First-principles data

At the r²SCAN level, InNY2 (Cmcm) shows a rigidity modulus of 64.7 GPa, a Young's modulus of elasticity of 157 GPa, a Poisson ratio (ν) of 0.21, a crystallographic density Dx of 6.21 g/cc, a bulk modulus B of 91.1 GPa and a universal anisotropy index A^U of 0.15.
According to r²SCAN, Ba5O10Ru2 (C222_1) has a rigidity modulus of 37.8 GPa, a Young's modulus of elasticity of 98.7 GPa, a Poisson ratio (ν) of 0.31, a crystallographic density Dx of 6.29 g/cc, a bulk modulus B of 81.6 GPa and a universal anisotropy index A^U of 0.42.
At the r²SCAN level, NiPSc (Pnma) shows a rigidity modulus of 97.3 GPa, a Young's modulus of elasticity of 242 GPa, a Poisson ratio (ν) of 0.24, a crystallographic density Dx of 5.39 g/cc, a bulk modulus B of 158 GPa and a universal anisotropy index A^U of 0.06.
According to r²SCAN, La2O2Te (I4/mmm) has a rigidity modulus of 35.9 GPa, a Young's modulus of elasticity of 92.3 GPa, a Poisson ratio (ν) of 0.29, a crystallographic density Dx of 6.47 g/cc, a bulk modulus B of 71.1 GPa and a universal anisotropy index A^U of 0.99.
At the r²SCAN level, CrSb2 (C2/c) shows a rigidity modulus of 25.6 GPa, a Young's modulus of elasticity of 65.4 GPa, a Poisson ratio (ν) of 0.28, a crystallographic density Dx of 6.42 g/cc, a bulk modulus B of 43.3 GPa and a universal anisotropy index A^U of 1.4. As measured, CrSb2 (I4/mcm) has a bulk modulus of 77 GPa (synchrotron powder XRD in a diamond anvil cell). As measured, CrSb2 (loellingite, Pnnm) has a density of 7.24 g/cm³.
According to r2SCAN+rVV10, PbSn3Te4 (Pm-3m) has a rigidity modulus of 29.1 GPa, a Young's modulus of elasticity of 72.1 GPa, a Poisson ratio (ν) of 0.24, a crystallographic density Dx of 6.88 g/cc, a bulk modulus B of 45.6 GPa and a universal anisotropy index A^U of 2.7.
According to r²SCAN, INaO6Sr2 (P2_1/c) has a rigidity modulus of 46.8 GPa, a Young's modulus of elasticity of 117 GPa, a Poisson ratio (ν) of 0.26, a crystallographic density Dx of 5.14 g/cc, a bulk modulus B of 79.0 GPa and a universal anisotropy index A^U of 0.26.
At the r²SCAN level, GaIn8Mg6 (R-3) shows a rigidity modulus of 13.1 GPa, a Young's modulus of elasticity of 35.6 GPa, a Poisson ratio (ν) of 0.36, a crystallographic density Dx of 5.11 g/cc, a bulk modulus B of 41.6 GPa and a universal anisotropy index A^U of 0.35.
According to r²SCAN, Sc5ZrZn4 (P4/mmm) has a rigidity modulus of 49.1 GPa, a Young's modulus of elasticity of 122 GPa, a Poisson ratio (ν) of 0.24, a crystallographic density Dx of 4.89 g/cc, a bulk modulus B of 79.8 GPa and a universal anisotropy index A^U of 0.95.
At the r²SCAN level, RhPtCuAl (F-43m) shows a rigidity modulus of 80.2 GPa, a Young's modulus of elasticity of 214 GPa, a Poisson ratio (ν) of 0.34, a crystallographic density Dx of 12.1 g/cc, a bulk modulus B of 217 GPa and a universal anisotropy index A^U of 1.2.
According to r²SCAN, Mg3Pt2Zr2 (R-3m) has a rigidity modulus of 36.6 GPa, a Young's modulus of elasticity of 97.9 GPa, a Poisson ratio (ν) of 0.34, a crystallographic density Dx of 7.75 g/cc, a bulk modulus B of 99.3 GPa and a universal anisotropy index A^U of 0.54.
According to r2SCAN+U, Bi2FeNaO6 (R3) has a rigidity modulus of 48.8 GPa, a Young's modulus of elasticity of 127 GPa, a Poisson ratio (ν) of 0.31, a crystallographic density Dx of 7.30 g/cc, a bulk modulus B of 104 GPa and a universal anisotropy index A^U of 0.45.
According to r²SCAN, CaCuSi2 (P2_1/m) has a rigidity modulus of 58.5 GPa, a Young's modulus of elasticity of 143 GPa, a Poisson ratio (ν) of 0.22, a crystallographic density Dx of 3.76 g/cc, a bulk modulus B of 82.8 GPa and a universal anisotropy index A^U of 0.38.
According to r²SCAN, Y5Rh4Ga (P4/mmm) has a rigidity modulus of 35.4 GPa, a Young's modulus of elasticity of 95.2 GPa, a Poisson ratio (ν) of 0.35, a crystallographic density Dx of 7.49 g/cc, a bulk modulus B of 103 GPa and a universal anisotropy index A^U of 0.10.
According to r²SCAN, Ba2Nb5O9 (P4/mmm) has a rigidity modulus of 115 GPa, a Young's modulus of elasticity of 289 GPa, a Poisson ratio (ν) of 0.25, a crystallographic density Dx of 6.86 g/cc, a bulk modulus B of 192 GPa and a universal anisotropy index A^U of 0.20.
According to r2SCAN+rVV10, Ge3I5La6 (C2/m) has a rigidity modulus of 18.7 GPa, a Young's modulus of elasticity of 46.8 GPa, a Poisson ratio (ν) of 0.26, a crystallographic density Dx of 5.52 g/cc, a bulk modulus B of 30.9 GPa and a universal anisotropy index A^U of 1.3.
According to r²SCAN, Fe2Pd7 (Fmmm) has a rigidity modulus of 60.4 GPa, a Young's modulus of elasticity of 163 GPa, a Poisson ratio (ν) of 0.35, a crystallographic density Dx of 10.9 g/cc, a bulk modulus B of 179 GPa and a universal anisotropy index A^U of 1.3.
According to r²SCAN, F6KP (R-3) has a rigidity modulus of 11.2 GPa, a Young's modulus of elasticity of 28.7 GPa, a Poisson ratio (ν) of 0.28, a crystallographic density Dx of 2.95 g/cc, a bulk modulus B of 21.7 GPa and a universal anisotropy index A^U of 1.1. Experiment gives F6KP (phase not stated) a bulk modulus of 15 GPa. Experiment gives F6KP (α, cubic, Pa-3) a density of 2.591 g/cm³.
According to r²SCAN, Sr3Ag2Sc2O5S2 (I4/mmm) has a rigidity modulus of 48.5 GPa, a Young's modulus of elasticity of 124 GPa, a Poisson ratio (ν) of 0.28, a crystallographic density Dx of 5.16 g/cc, a bulk modulus B of 89.2 GPa and a universal anisotropy index A^U of 0.39.
According to r²SCAN, Ag2LaY3 (P4/mmm) has a rigidity modulus of 23.6 GPa, a Young's modulus of elasticity of 60.7 GPa, a Poisson ratio (ν) of 0.29, a crystallographic density Dx of 6.20 g/cc, a bulk modulus B of 47.3 GPa and a universal anisotropy index A^U of 0.28.
According to r²SCAN, GeLaRu2Si (I4mm) has a rigidity modulus of 72.7 GPa, a Young's modulus of elasticity of 183 GPa, a Poisson ratio (ν) of 0.26, a crystallographic density Dx of 8.01 g/cc, a bulk modulus B of 121 GPa and a universal anisotropy index A^U of 0.32.
At the r2SCAN+rVV10 level, C10H12O4N2 (P-1) shows a rigidity modulus of 10.3 GPa, a Young's modulus of elasticity of 26.9 GPa, a Poisson ratio (ν) of 0.30, a crystallographic density Dx of 1.57 g/cc, a bulk modulus B of 16.0 GPa and a universal anisotropy index A^U of 13.
According to r²SCAN, IrPY (I4_1md) has a rigidity modulus of 50.6 GPa, a Young's modulus of elasticity of 137 GPa, a Poisson ratio (ν) of 0.35, a crystallographic density Dx of 9.26 g/cc, a bulk modulus B of 153 GPa and a universal anisotropy index A^U of 0.20.
At the r²SCAN level, AuPd3Sr4 (Pmm2) shows a rigidity modulus of 20.5 GPa, a Young's modulus of elasticity of 53.2 GPa, a Poisson ratio (ν) of 0.29, a crystallographic density Dx of 6.48 g/cc, a bulk modulus B of 43.0 GPa and a universal anisotropy index A^U of 0.33.